Computed values

| Crystal | Space group | Functional | Remark | Bulk modulus [GPa] | measured |
|---|---|---|---|---|---|
| PtPdSe2S2 | P2_1/c | PBEsol | - | 40 | - |
| AgCrSeTe | R3m | PET-OMat-S (machine-learned potential) | - | 55 | - |
| Sr2CaMgC4O12 | Pm | SevenNet-l3i5 (machine-learned potential) | - | 67 | - |
| Co4Pt3Pd | Pmmm | MACE-MPA-0 (machine-learned potential) | - | 218 | - |
| CdHgSeTe | P3m1 | PBE | - | 38 | - |
| HfZrFe4 | P-6m2 | PET-OMat-S (machine-learned potential) | - | 106 | - |
| HfGeSi2O8 | P21 | MACE-MPA-0 (machine-learned potential) | - | 24 | - |
| Ti2Zr3N5 | Immm | PET-OMat-S (machine-learned potential) | - | 245 | - |
| olivine-type LiFeAsO4 | - | CHGNet 0.3.0 (machine-learned potential) | not the ground state | 59 | - |
| Ti2MnCo | P4/mmm | PBE | - | 178 | - |
| W2MoSi6 | C222 | SevenNet-l3i5 (machine-learned potential) | - | 209 | - |
| HfTiN2 | P-6m2 | PBEsol | - | 283 | - |
| Cd3Sb2P4 | P-43m | PBE | - | 50 | - |
| TiTa2NbCo8 | P3m1 | MACE-MPA-0 (machine-learned potential) | - | 207 | - |
| Al3N2P | Imm2 | MACE-MPA-0+D3(BJ) (machine-learned potential) | - | 154 | - |
| In4AsP2Sb | P-42m | PBEsol | - | 56 | - |
| Na2ZnSnO4 | C2/m | PBEsol | - | 109 | - |
| Fe2CoNi | P4/mmm | EAM (force field) | - | 141 | - |
| Cd4HgTe5 | Imm2 | Stillinger-Weber (force field) | - | 43 | - |
| Fe3Co | Immm | PET-OMat-S (machine-learned potential) | - | 163 | - |
| HfZr2N3 | P-3m1 | PET-MAD-S 1.6 (machine-learned potential) | - | 210 | - |
| Zn3CdSe2STe | Pmm2 | PET-MAD-S 1.6 (machine-learned potential) | - | 56 | - |
| HfTiO4 | Pmc21 | MACE-MPA-0 (machine-learned potential) | doubtful | 112 | HfTiO4 (columbite-type (alpha-PbO2), disordered cations, Pbcn): bulk modulus 147 GPa (ceramic, 300 K, high-pressure x-ray diffraction) |
| TiCuAl4 | I4/mmm | PBEsol | - | 83 | - |
| NiPd3 | Pm-3m | PBEsol | - | 205 | - |
| Cs3KF4 | Pm-3m | PET-MAD-S 1.6 (machine-learned potential) | - | 26 | - |
| Y2ScIn3N6 | Pm | PET-MAD-S 1.6 (machine-learned potential) | - | 140 | - |
| InAl3AsPSb2 | Cm | PBEsol | - | 61 | - |
| HfSeS | Cm | PBE+D3(BJ) | - | 37 | - |
| W2S3Te | Pmn2_1 | r²SCAN+D3(BJ) | - | 55 | - |
| Ca12N4As3P | Pm | PET-MAD-S 1.6 (machine-learned potential) | - | 63 | - |
| IrPtPd2Si4 | Pm | PBEsol | - | 194 | - |